Calculated properties

[r2SCAN] PbCdSSe [Pmm2, orthorhombic]: volume = 32.1 Å^3/atom
[PBE] FeNi2Hg3 [Fd-3m]: volume = 16.5 Å^3/atom
[PBE] NaAgF2 (sodium silver fluoride) [P3m1, trigonal]: volume = 14.2 Å^3/atom
[PBEsol] FePt2Ni [Pmmm]: volume = 13.1 Å^3/atom
[MACE-MPA-0 (machine-learned potential)] Sb2WO6 [Aea2, orthorhombic], +3% biaxial strain in the (010) plane (remark: doubtful: it relaxed to a cell whose proportions differ from the given one's by over 8%): volume = 15.4 Å^3/atom [lab value: unstrained Sb2WO6 (P-1): volume 14.04 Å³/atom (295 K, diffraction)]
[PBE] MnSnSe3 [R3], -1% uniaxial strain along [0001]: volume = 24.6 Å^3/atom
[LDA] Pd-Ni-Sn compound PdNi3Sn4 [Pm, monoclinic], +1% biaxial strain in the (100) plane: volume = 16.7 Å^3/atom
[PBEsol] Ni2GeSi [P21/m], -1% biaxial strain in the (001) plane: volume = 12.4 Å^3/atom
[SevenNet-l3i5 (machine-learned potential)] RuNiSi4 (ruthenium nickel silicide) [P4/mmm, tetragonal], -1.5% biaxial strain in the (110) plane (remark: doubtful: it relaxed to a cell whose proportions differ from the given one's by over 8%): volume = 14.1 Å^3/atom
[PBE] rock-salt CaS: volume = 23.4 Å^3/atom [lab value: volume 23.03 Å³/atom (diffraction)]
[LDA] AlB2Sb3 [Fmm2, orthorhombic]: volume = 23.9 Å^3/atom
[MACE-MPA-0 (machine-learned potential)] Ni-Cu-Al compound NiCuAl6 [P-6m2, hexagonal], at 3 GPa: volume = 14.6 Å^3/atom